Simulation summary

PBE+D3(BJ)-ATM+SOC predicts that PtSb2(10-10) surface (space group P-3m1) (thickness t = 13.8 Å) (remark: doubtful: it includes the strain energy of another functional's geometry) has a γ_surf of 0.97 J/m².
MACE-MPA-0 (machine-learned potential) predicts that cubic BaRuO3 has an average volume per atom of 13.4 Å³/atom. As measured, BaRuO3 (R-3m) has a volume of 13.78 Å³/atom (diffraction).
DFT-PBEsol gives a neutral As interstitial in zircon-type YAsO4 (space group I41/amd) (36-atom cell) a net magnetic moment of the simulation cell (spin only) of 1 μB and a highest spin moment of any atom of 0.083 μB.
DFT-PBEsol gives a neutral V_O center (site 2 of 3) in ZnSiO3 (space group P-1) (30-atom host supercell) a mean outward relaxation of the nearest neighbours around the defect of -0.159 Å and a max. displacement of host atoms of 0.550 Å.
DFT-r2SCAN gives Zn2SeTe(11-20) surface (space group P3m1) (thickness t = 8.4 Å) a γ_surf of 0.26 J/m².
DFT-r2SCAN gives Mg2TiSiO6 (space group R3) a unit cell dimension a of 4.915 Å and a cell length c of 13.55 Å.
DFT (LDA) predicts that wurtzite BN(11-20) surface (thickness t = 6.4 Å) has a calculated energy gap of 3.48 eV. In the lab, bulk BN (hexagonal, P63/mmc) shows a band gap of 6.4 eV (approximate).
DFT (LDA) gives a free-standing 2D crystal of Mo4S5SeTe2 (space group Cm) (1 ML) (remark: doubtful) a CBM depth below vacuum of 3.74 eV.
MACE-MPA-0 (machine-learned potential) gives Br substituting for S (next to 3 Ge and 3 Sc) in Sc2Ge2S5 (space group P-3m1) (1 in 20) (remark: doubtful: it includes the strain energy of another functional's geometry) a ΔE_sub of 0.29 eV.
DFT-r2SCAN gives zinc-blende InP (space group F-43m) a unit cell dimension a of 5.905 Å, a crystal density of 4.703 g/cc, an average nearest-neighbor distance ⟨d_NN⟩ of 2.557 Å and an average distance d_avg from In to the 4 nearest atoms of 2.557 Å. Measurements on it find a = 5.87 Å (cubic, single crystal) and a density of 4.78 g/cm³ (zincblende).
r2SCAN+rVV10 gives ScAl3O6 (space group R3) a calculated maximum bandgap in the neighbourhood of the Fermi energy of 5.758 eV and a calculated HOMO-LUMO gap of 5.758 eV.
DFT-PBE gives HfTiSi8C10 (space group Cm) an average distance d_avg from Ti to the 4 nearest atoms of 2.042 Å and an average distance d_avg from Hf to the 4 nearest atoms of 2.138 Å.
DFT (LDA) predicts that a neutral Li_i center in YScSi2O7 (space group C2) (relative to the pure elements, supercell of 33 atoms) has a defect formation enthalpy ΔH_f of 1.10 eV.
DFT-HSE06 gives a sheet of WS2 (space group P63/mmc) (3 layers) a calculated energy gap of 1.72 eV. As measured, WS2 (P63/mmc) has a band gap of 2.63 eV (monolayer, 300 K, localized electric force microscopy).
DFT (LDA) gives Sr2OS(11-20) surface (space group R-3m) (thickness t = 7.9 Å) a calculated lowest direct band-gap energy E_dir of 2.446 eV.
DFT-r2SCAN gives wurtzite AlN(10-10) surface (space group P6_3mc) (thickness t = 16.3 Å) a calculated lowest direct band-gap energy E_dir of 3.329 eV. In experiments on bulk AlN (wurtzite, P63mc), the band gap is 6.2 eV (298 K).
DFT-PBEsol gives MnBi(10-10) surface (space group P6_3/mmc) (thickness t = 11.2 Å) (remark: doubtful: it includes the strain energy of another functional's geometry) a γ_surf of 0.88 J/m².
DFT (LDA) predicts that Mg3ZnS4 (space group P-43m) has an average volume per atom of 21.5 Å³/atom.
PBE+D3(BJ) predicts that a free-standing 2D crystal of HfSnS4 (space group C2/m) (N = 2 layers) has an ionization energy of 6.51 eV.
DFT (LDA) gives rutile MoO2(100) surface (thickness t = 4.7 Å) a magnetization M of 0.24 Bohr magnetons per atom.
DFT-r2SCAN predicts that LiAg3 (space group Pm-3m) has a DOS within ~0.4 eV of E_F of 0.282 states/eV per atom.
PET-OMAD-S (machine-learned potential) predicts that Zn8SeS3Te4 (space group I-4m2) has a G_VRH of 27.63 GPa, a Hill Young's modulus E_H of 71.56 GPa, a maximum zone-centre phonon frequency ω_max of the modelled cell of 274.3 cm⁻¹, a ΔH_mix relative to Zn2SeTe (P-4m2) and Zn2STe (P-4m2) of 1.520 meV atom⁻¹, a Poisson's ratio ν_H in the Hill approximation of 0.295 and a polycrystalline longitudinal sound velocity of 4.247 km s⁻¹.
HSE03 predicts that In5P2AsSb2(010) surface (space group Cm) (thickness t = 8.7 Å) has a CBM depth below vacuum of 3.75 eV.
DFT (LDA) predicts that Co2GeSi(001) surface (space group P2_1) (thickness t = 13.5 Å) (remark: doubtful: it includes the strain energy of another functional's geometry) has a γ_surf of 2.39 J/m².